ScIrRh6 [Fm-3m] by r²SCAN => resistivity ρ at 300 K 8.7 micro-ohm cm
CoPt₃Si₈ [Cmmm] by r²SCAN => resistivity ρ at 300 K 12.8 micro-ohm cm
W₂VSi₂ [P4/mbm] by GGA-PBEsol => resistivity ρ at 300 K 82.4 micro-ohm cm
Nb₂TaMo [C2/m], cell parameters taken from Nb₂WMo by r²SCAN => resistivity ρ at 300 K 12.6 micro-ohm cm
HfTaNbMo₃ [Cmm2], cell parameters taken from TiTaNbMo₃ by r²SCAN => resistivity ρ at 300 K 12.7 micro-ohm cm
Zr₃IrZnNiAl₃ [P-6] by r²SCAN => resistivity ρ at 300 K 48.5 micro-ohm cm
orthorhombic osmium diboride [Pmmn], biaxially strained by +2% in the (001) plane by GGA-PBEsol => resistivity ρ at 300 K 34.2 micro-ohm cm; vs observed: unstrained OsB2 (orthorhombic, Pmmn): resistivity = 36 μΩ cm (ceramic, 300 K, four-probe ac resistivity)
Ba2AuCu [Fm-3m] by GGA-PBEsol => resistivity ρ at 300 K 28.3 micro-ohm cm
RhCu2Al [P4/mmm] by GGA-PBEsol => resistivity ρ at 300 K 9.7 micro-ohm cm
Ti₂PtPd [Cmmm] by r²SCAN => resistivity ρ at 300 K 22.6 micro-ohm cm
Zr2S [P63/mmc] by r²SCAN => resistivity ρ at 300 K 50.8 micro-ohm cm
TiAlSi [Cmcm] by r²SCAN => resistivity ρ at 300 K 14.2 micro-ohm cm
SrCaAuAl [Amm2], cell parameters taken from SrCaAuZn by GGA-PBEsol => resistivity ρ at 300 K 34.7 micro-ohm cm
NbHf₃C₄ [Pmmm] by r²SCAN => resistivity ρ at 300 K 19.3 micro-ohm cm
Ni₃Sb [P6₃/mmc] by GGA-PBEsol => resistivity ρ at 300 K 16.8 micro-ohm cm
Mg₃AuAl₃Si₂ [P-62m] by GGA-PBEsol => resistivity ρ at 300 K 18.5 micro-ohm cm
ScHf₂B₆ [P6/mmm] by GGA-PBEsol => resistivity ρ at 300 K 5.7 micro-ohm cm
NbPdAl [I4mm] by r²SCAN => resistivity ρ at 300 K 12.5 micro-ohm cm
TaRu₂RhAl₂ [P4mm] by r²SCAN => resistivity ρ at 300 K 31.2 micro-ohm cm
HfRh4Zn2Al [P4/mmm] by GGA-PBEsol => resistivity ρ at 300 K 8.1 micro-ohm cm
Sc3RhNi2 [P4/mmm] by r²SCAN => resistivity ρ at 300 K 9.2 micro-ohm cm
Hf₂AlN MAX phase [P6₃/mmc] by GGA-PBEsol => resistivity ρ at 300 K 18.0 micro-ohm cm
MgPd₂Cu [P4/mmm] by r²SCAN => resistivity ρ at 300 K 4.0 micro-ohm cm
HfNbP₂ [R3m] by r²SCAN => resistivity ρ at 300 K 43.1 micro-ohm cm
RuCu [P4mm] by GGA-PBEsol => resistivity ρ at 300 K 21.4 micro-ohm cm
Hf₂ZrTaN₄ [P3m1] by r²SCAN => resistivity ρ at 300 K 39.9 micro-ohm cm
TiZrCGe [P-6m2] by r²SCAN => resistivity ρ at 300 K 31.6 micro-ohm cm
Ti₂Ge [P4/nmm] by r²SCAN => resistivity ρ at 300 K 41.3 micro-ohm cm
CaCuSi₃ [I4mm] by r²SCAN => resistivity ρ at 300 K 14.5 micro-ohm cm
Sc₃AuGa₂AlGe₂ [Amm2] by r²SCAN => resistivity ρ at 300 K 90.4 micro-ohm cm
In3TePS [P3m1] by GGA-PBEsol => resistivity ρ at 300 K 19.6 micro-ohm cm
Ti₂InN [R-3m] by GGA-PBEsol => resistivity ρ at 300 K 48.7 micro-ohm cm